First-principles data

- Os4FeGa5 in P4/mmm, +1.6% biaxial strain in the (110) plane: PET-OMat-S (machine-learned potential) cell volume per atom 14.2 Å³ per atom
- Co3Ru6Mo in P3m1, trigonal: r2SCAN meta-GGA a-axis length 2.685 angstrom, c-axis lattice parameter 20.92 angstrom, volumetric mass density 11.18 g/cm3, mean NN distance 2.568 angstrom, shortest bond length from Ru to its first coordination sphere 2.558 angstrom, largest Ru–ligand distance in the first coordination shell 2.685 angstrom
- Pd5Si2 in C2/c, monoclinic: r2SCAN meta-GGA computed band-gap energy 0.00 eV
- CuAuBrI in P3m1, trigonal: PET-OMat-S (machine-learned potential) (remark: without LO-TO splitting) maximum zone-center phonon frequency (no LO-TO splitting) 169 cm-1
- Ba2HgSbBi in Cmc21, +1.5% biaxial strain in the (001) plane, other dimensions held: r2SCAN meta-GGA total energy per atom referenced to zero strain 3.822 meV atom⁻¹, average in-plane stress (tensile positive) 1.123 GPa
- Sn2STe in Amm2: B3PW91 computed band-gap energy 0.80 eV
- PtSbS in P213, at 2 GPa: DFT (PBEsol) cell volume per atom 19.3 Å³ per atom
- Pb4Cu2VZr in P4mm, tetragonal: PET-OMat-S (machine-learned potential) lowest ω_opt(Γ) (< 0 if imaginary) 21.58 cm-1
- PdAu3Sn6 in P3m1: r2SCAN+rVV10 (remark: doubtful: it includes the strain energy of another functional's geometry) E_form -0.20 eV per atom
- L12 PtFe3, 120° spin structure: WC magnetic moment 0.00 μB per atom [experiment: PtFe3 (Cu3Au (L1_2) type, ordered, Pm-3m): saturation moment per atom = 2.2 μB (extrapolated to 0 K, magnetization)]
- Ni5RuSi6 in Pmm2, orthorhombic: DFT (PBEsol) lowest ω_opt(Γ) (< 0 if imaginary) 85.67 cm-1
- ordered Cs0.5Rb0.5MgSb0.75As0.25 in I4mm, tetragonal: PET-OMAD-S (machine-learned potential) bulk modulus B_0 20 GPa
- Sn3W2SSe9 in P3m1, trigonal: DFT (PBEsol) near-Fermi-level density of states (DOS, window half-width ≈ 0.4 eV) 0.286 states/eV per atom
- ordered Hf3Zr0.5Ti0.5O in P4/mmm, tetragonal: PBEsol+DMFT computed band-gap energy 0.00 eV
- C12Cl8N4S2 in C2/m, at 2 GPa: vdW-DF-C09 cell volume per atom 14.5 Å³ per atom
- Al2BaB2O7 in Cmcm, orthorhombic: DFT (PBEsol) cell volume per atom 11.8 Å³ per atom
- MnCs2F2I4 in I4/mmm, tetragonal: DFT (PBEsol) E_form -1.58 eV per atom
- PbRb2Cl4 in C2/m, monoclinic: WC cell volume per atom 32.1 Å³ per atom
- hafnium silicon telluride in P4/nmm, tetragonal: HSE06 hybrid DFT computed band-gap energy 0.00 eV
- Sr3Mg2Ag2Sb4 in P-3m1: DFT (PBEsol) cell volume per atom 28.5 Å³ per atom
- Ga4S4SeTe in C2/m, at 3 GPa: DFT (PBEsol) cell volume per atom 18.3 Å³ per atom
- Ir2BaB2 in I4/mmm, tetragonal: r2SCAN meta-GGA a-axis length 3.943 angstrom, c-axis lattice parameter 11.45 angstrom, volumetric mass density 10.13 g/cm3, mean NN distance 2.391 angstrom [experiment: a = 3.935 Å]
- ordered Ga0.4Al0.6P0.2As0.8 in Imm2, orthorhombic: GFN1-xTB (tight binding) bulk modulus B_0 64 GPa
- TiGeO4 in C2/m, monoclinic, C2/m atomic arrangement with 75% mixed pairs: DFT (PBEsol) median photon energy of the optical transitions 6.729 eV, energy relative to the C2/m ordering with 25% unlike pairs -7.719 meV atom⁻¹
- InTlF6 in R-3, rhombohedral: DFT (PBEsol) G_Hill 16.24 GPa, Young's modulus E in the Hill approximation 37.36 GPa, elastic stiffness constant C11 32.76 GPa, elastic stiffness constant C12 -3.05 GPa, elastic stiffness constant C13 19.98 GPa
- BiSeBr in P63mc: RPA@r2SCAN E_form -0.64 eV per atom
- SnNiCr in F-43m, cubic: WC (remark: not the ground state) cell volume per atom 16.1 Å³ per atom
- C30H32N2O2 in P-1, triclinic, at 4 GPa: r2SCAN+D3(BJ) cell volume per atom 7.1 Å³ per atom [experiment: C30H32N2O2 (P-1) at ambient pressure: volume = 9.14 Å³/atom (293 K, diffraction)]
- ordered AlI0.5Br0.5 in C2/m, monoclinic, lattice parameters set to Ga2IBr values: vdW-DF-C09 computed band-gap energy 0.33 eV
- PdPtCo3 in R3m, rhombohedral, (11-20)-layered antiferromagnetic order: r2SCAN+rVV10 magnetic moment 0.00 μB per atom
- Pt5Rh in Cmmm, orthorhombic: DFT (PBEsol) lowest ω_opt(Γ) (< 0 if imaginary) 106.6 cm-1
- Co2CrGe in P4/mmm, tetragonal, -0.8% (110) biaxial strain: OFR2 magnetic moment 1.00 μB per atom